DFT-r2SCAN run on NbAlCSi (space group R3m, #160) finished: formation energy per atom = -0.23 eV/atom
DFT-PBEsol run on SnO2 (space group P6222) finished: ρ_calc = 3.680 g/cm³, average nearest-neighbor distance = 1.934 angstrom, lattice parameter a = 5.980 angstrom, lattice constant c = 6.588 angstrom, average nearest-neighbor distance at the 4-coordinate Sn site = 1.934 angstrom; vs experimental value: SnO2 (cassiterite, P42/mnm): density 6.95 g/cm³ (single crystal)
DFT-r2SCAN run on Ni3Rb2S4 (space group Fmmm, #69) finished: V/N = 22.3 Å³ per atom
DFT-PBE run on TiSiO4 (space group C2, #5), (001)-plane biaxial strain: +1% finished: theoretical band-gap energy = 3.76 eV
PW91 run on modderite (CoAs), (001)-plane biaxial strain: +1.5% finished: magnetic moment = 0.10 μB/atom
DFT-PBE run on ordered Zr0.5Ti0.5PtSi2 (space group Pm, #6), (010)-plane biaxial strain: +1.5% finished: lattice parameter a = 5.335 angstrom, lattice constant b = 3.987 angstrom, lattice constant c = 5.834 angstrom, ρ_calc = 8.586 g/cm³, average nearest-neighbor distance = 2.570 angstrom, smallest first-neighbour distance of platinum = 2.516 angstrom
DFT-PBEsol run on Fe2S3O12 (space group R-3), -1% biaxial strain in the (0001) plane finished: magnetic moment = 0.59 μB/atom
SevenNet-0 (machine-learned potential) run on Nb6CN2 (space group P312, #149) (remark: without LO-TO splitting) finished: highest Γ-point phonon frequency = 551 1/cm
EAM (force field) run on FeNi3 (space group Fm-3m, #225) finished: V/N = 10.8 Å³ per atom; vs experimental value: FeNi3 (Pm-3m): volume 11.14 Å³/atom (diffraction)
DFT (LDA) run on Ni2Cu3 (space group C2/m), -4.5% biaxial strain in the (001) plane (remark: doubtful: the average over energy may be far from the value at the Fermi level itself, and can even change the other way) finished: DOS near E_F (about ±0.2 eV) = 0.721 states/eV per atom
r2SCAN+rVV10 run on ReSnSe2Te2 (space group Pm, #6), at 3 GPa finished: DOS near E_F (about ±0.2 eV) = 0.412 states/eV per atom
DFT-PBE run on NiZrHfP (space group Pm, #6) finished: ρ_calc = 9.023 g/cm³, average nearest-neighbor distance = 2.496 angstrom, lattice parameter a = 5.220 angstrom, lattice constant b = 3.622 angstrom, lattice constant c = 7.447 angstrom, ∠(a, c) of the conventional cell = 110.1 deg